Simulation summary

According to r²SCAN, Pd2CuSn [Fm-3m, no. 225] has a density of states within about 0.2 eV of the Fermi level of 0.371 states/eV per atom and a mean Fermi velocity of 9.533 10⁵ m/s.

At the GGA-PBEsol level, a 2D sheet of tin(IV) oxide shows an ionization potential of 8.41 eV.

According to N12-SX, Ba2Pb4HfO8 [I4/mmm] has a computed band gap of 1.89 eV.

According to PET-OMat-S (machine-learned potential), Rh7In [Fm-3m, no. 225] has a formation energy of -0.07 eV per atom.

At the r²SCAN+D3(BJ) level, Cs2SiCl5Br [I4mm, no. 107] shows a computed band gap of 3.32 eV.

At the r²SCAN level, KAsHf2O6 [Amm2] shows a formation energy of -2.84 eV per atom.

According to PBEsol+DMFT, MoPt2Se3Te3 [P3m1, no. 156] has a largest lasting moment of a d shell in the paramagnet of 1.002 μB, a largest instantaneous moment of a d shell of 2.124 μB and a mass enhancement of the quasiparticles of 1.767.

At the GGA-PBEsol level, Zr5Zn2C3 [R-3m, no. 166] shows a volume of 15.9 Å³ per atom.

According to DFT-LDA, SeTe [C2/m] (+1% biaxial strain in the (001) plane) (remark: doubtful: it relaxed to a cell whose proportions differ from the given one's by over 8%) has a volume of 28.9 Å³ per atom.

According to AM05, In4AlP2As3 [R3m, no. 160] (remark: doubtful: the gap is so narrow that the bands may be crossed or inverted) has a computed smallest direct gap of 0.099 eV.

At the HSE level, Ga3BiTe2 [I4/mmm, no. 139] (remark: doubtful: it includes the strain energy of another functional's geometry) shows a formation energy of -0.12 eV per atom.

According to r²SCAN, Sc2Nb2Fe2SiGe3 [Cm, no. 8] has a lattice constant a of 9.949 Å, a lattice constant b of 3.813 Å, a lattice constant c of 9.423 Å, a density of 6.655 g/cm³, a mean distance to the nearest neighbour of 2.446 Å and a β of the conventional cell of 117.8 °.

According to HSE, Ga5AlB2N8 [P3m1] (at 3 GPa) has a computed smallest direct gap of 3.982 eV.

At the MACE-MPA-0 (machine-learned potential) level, yttrium monotelluride [P-6m2, no. 187] shows a formation energy of -1.36 eV per atom.

At the HSE06+D3 level, carbon bisulfide [Cmce, no. 64] (4 GPa) shows a computed smallest direct gap of 3.238 eV.

At the HISS level, TiTa5Ge3 [R3] (+0.8% biaxial strain in the (0001) plane) shows a computed band gap of 0.00 eV.

According to r²SCAN, a 2D sheet of Pt3S2Te2Se2 has an ionization potential of 5.34 eV.

When C4H10N2O4 (P212121) at ambient pressure is measured, the volume is 8.11 Å³/atom (diffraction). At the PET-MAD-S 1.6+D3(BJ) (machine-learned potential) level, C4H10N2O4 [P212121, no. 19] (2 GPa) shows a volume of 7.3 Å³ per atom.

According to r²SCAN, D019 Fe3Ga (uniaxial strain ε = -1% along [0001]) has a net magnetic moment of 1.78 μB per atom.

According to MACE-MPA-0 (machine-learned potential), BaCa2Ag3O6 [C2/m, no. 12] has a volume of 15.2 Å³ per atom.

At the r²SCAN level, Mo2SnB [R3m] shows a volume of 14.9 Å³ per atom.

At the GGA-PBEsol level, SrCu2Se2 [C2/c, no. 15] (remark: without LO-TO splitting) shows a highest zone-center phonon frequency of 264 cm⁻¹.

According to HISS, B2 PdAl [Pm-3m] (+1% uniaxial strain along [111]) has a volume of 14.2 Å³ per atom.

At the mBEEF level, ferrocene (C10H10Fe) [P21/c, no. 14] (3 GPa) shows a computed band gap of 3.16 eV.